DFT results

crystal & space group & case & functional & remark & result & measured \\
\hline
Al$_{4}$Fe$_{7}$Ga & P$\bar{3}$m1 & - & r2SCAN & - & magnetic moment per atom 1.29 μB/atom & - \\
Ge$_{5}$SiV$_{2}$W & P1 & - & LDA & doubtful: it includes the strain energy of another functional's geometry & enthalpy of mixing ΔH$_{mix}$ from the C222 end members V$_{2}$WSi$_{6}$ and V$_{2}$WGe$_{6}$ 14.49 meV per atom & - \\
FeGe$_{2}$ & I4/mcm & tin on the iron site (Sn$_{\mathrm{Fe}}$), 1/8 substitution & BLYP & - & density of states within about 0.4 eV of the Fermi energy 0.574 states/eV per atom; spin polarization near E$_{F}$ -15.01 %; net μ$_{spin}$ per cell 9.711 Bohr magnetons; largest local magnetic moment (spin contribution) 1.813 Bohr magnetons & - \\
Au & Im$\bar{3}$m & sodium on a lattice site (Na$_{\mathrm{Au}}$), 1/32 substitution & LDA & - & density of states within about 0.4 eV of the Fermi energy 0.259 states/eV per atom & - \\
body-centered cubic Li & - & - & r2SCAN & - & mean atomic volume 21.2 Å3/atom & volume 21.61 Å³/atom (293 K, diffraction) \\
Pb$_{6}$S$_{5}$Te(110) & P2/m & slab thickness = 7.3 Å & LDA & - & conduction band minimum below the vacuum level 4.36 eV & - \\
Ca$_{3}$Pd$_{2}$ & R$\bar{3}$ & lanthanum on the calcium site (La$_{\mathrm{Ca}}$) (14-fold site), 1/18 substitution & PBEsol & - & substitutional energy -0.17 eV & - \\
NbS$_{3}$SeW & P2$_{1}$/m & nanosheet, thickness of 2 layers & LDA & - & density of states within about 0.2 eV of the Fermi energy 0.455 states/eV per atom & - \\
Ta2WMoS8 & P3m1 & neutral W-on-Ta antisite (site 1 of 2), 48-atom cell, from the pure elements & r2SCAN+D3(BJ) & - & formation energy E$_{f}$ 0.77 eV & - \\
Au$_{2}$Mg$_{3}$Pt(110) & P4/mmm & slab thickness = 4.5 Å & HSE12s & doubtful & work function φ 3.77 eV & - \\
Bi$_{2}$Li$_{4}$Sr & C2/m & - & HSE06 & - & calculated band gap 0.95 eV & - \\
RbTbZnTe3 & Cmcm, orthorhombic & - & PBEsol & not the ground state & largest local magnetic moment (spin contribution) 5.827 Bohr magnetons & - \\